First-principles data

Q: What does DFT-HSE06 give for cubic ordered MgTe0.25Se0.75 (Pm-3m, No. 221)?
A: The atomic volume is 21.9 Å3/atom.

Task: estimate the SevenNet-l3i5 (machine-learned potential) result for cubic YLa3O (Pm-3m, No. 221).
Answer: formation energy from the elements -1.11 eV per atom

Q: What does DFT-PBEsol give for hexagonal CrMoWC3 (P-6, No. 174) (remark: without LO-TO splitting)?
A: The highest phonon wavenumber at q = 0 (without LO–TO splitting) is 686 1/cm.

Task: estimate the SCAN result for Y3SbTe2 (P-3m1).
Answer: atomic volume 29.3 Å3/atom

Q: What does DFT (LDA) give for Al5P2As3 (I-4m2) (at 6 GPa)?
A: The atomic volume is 20.0 Å3/atom.

Q: What does OFR2 give for Zr2Ni2Sn (Cmmm)?
A: The atomic volume is 17.3 Å3/atom.
Experimentally, Zr2Ni2Sn (P4/mbm) has a volume of 17.05 Å³/atom (diffraction).

Q: What does MS-PBEl give for hexagonal RuTiAs (P-62m, No. 189)?
A: The density of electronic states g(E) within roughly 0.2 eV on either side of the Fermi level is 0.716 states/eV per atom.

Task: estimate the SevenNet-l3i5 (machine-learned potential) result for tetragonal YLa2Mg (P4mm, No. 99).
Answer: atomic volume 32.5 Å3/atom

Task: estimate the DFT-r2SCAN result for orthorhombic HfSi2C3 (Pmm2, No. 25).
Answer: atomic volume 12.1 Å3/atom

Task: estimate the DFT-r2SCAN result for rhombohedral NiPtTi2Ge2 (R3m, No. 160) (uniaxial [0001] strain of -2%).
Answer: theoretical direct band gap 1.361 eV

Task: estimate the DFT-r2SCAN result for cubic Ag5Sr (F-43m, No. 216) (P = 1.5 GPa).
Answer: density of electronic states g(E) within roughly 0.2 eV on either side of the Fermi level 0.472 states/eV per atom

Task: estimate the SevenNet-l3i5 (machine-learned potential) result for tetragonal ordered AgAl0.5Ga0.5S2 (I-4, No. 82).
Answer: B_0 63 GPa

Task: estimate the PET-MAD-S 1.6 (machine-learned potential) result for trigonal SnNaAs (P3m1, No. 156).
Answer: formation energy from the elements -0.40 eV per atom

Task: estimate the DFT-HSE06 result for monoclinic ordered SrCd2Al0.5In0.5Si (C2, No. 5) (P = 1 GPa).
Answer: theoretical E_gap 0.00 eV

Task: estimate the mTASK result for triclinic LuO2 (P-1, No. 2) (in the LaO2 lattice) (remark: doubtful: a control may not isolate what it is meant to, or may not be quite as described).
Answer: density of electronic states g(E) within roughly 0.2 eV on either side of the Fermi level 0.293 states/eV per atom

Task: estimate the DFT-PBEsol result for tetragonal BSi2As (I-42d, No. 122) (remark: without LO-TO splitting).
Answer: highest phonon wavenumber at q = 0 (without LO–TO splitting) 747 1/cm